DFT results

hafnium germanate (HfGeO4) in I4_1/a, No. 88 by MACE-MPA-0 (machine-learned potential) => V/N 10.6 Å3/atom [lab value: volume = 10.34 Å³/atom (diffraction)]
W in Im-3m by r2SCAN => V/N 16.0 Å3/atom [lab value: volume = 15.85 Å³/atom (298 K, diffraction)]
ordered W0.25Mo0.75O3 in Amm2, No. 38 by rev-vdW-DF2 => V/N 12.7 Å3/atom
ordered Bi2Zn0.5Cd0.5S4 in I-4, No. 82 by PBE => V/N 26.8 Å3/atom
CaBe2Ge2-type LaNi2As2 by PBEsol => V/N 16.6 Å3/atom
SnPt3S3Se3Te2 in Pm, No. 6 by PBEsol => V/N 22.7 Å3/atom
chalcostibite copper antimony disulfide by PW91 => V/N 21.7 Å3/atom [lab value: volume = 20.70 Å³/atom (diffraction)]
FeCoB in Ima2 by PET-OMat-S (machine-learned potential) => V/N 8.9 Å3/atom
HfNb3N4 in Imm2 by PBE => V/N 11.0 Å3/atom
Hf2ZrC3 in P-3m1, No. 164 by PBE => V/N 12.8 Å3/atom
thortveitite-type magnesium pyroarsenate in C2/m, No. 12 by SevenNet-0+D3(BJ) (machine-learned potential) => V/N 12.0 Å3/atom [lab value: volume = 11.77 Å³/atom (diffraction)]
ordered Hf2.5Zr1.5CN3 in Pm, No. 6 by PBEsol => V/N 11.7 Å3/atom
face-centered cubic platinum by EAM (force field) => V/N 15.1 Å3/atom [lab value: volume = 15.09 Å³/atom (diffraction)]
α-quartz silica by SevenNet-0 (machine-learned potential) => V/N 13.4 Å3/atom [lab value: volume = 12.62 Å³/atom (diffraction)]
ordered ZnS0.4Se0.4Te0.2 in Imm2, No. 44 by PET-OMAD-S (machine-learned potential) => V/N 22.1 Å3/atom
Ca2AsH in P4/mmm, No. 123 by MACE-MPA-0 (machine-learned potential) => V/N 21.9 Å3/atom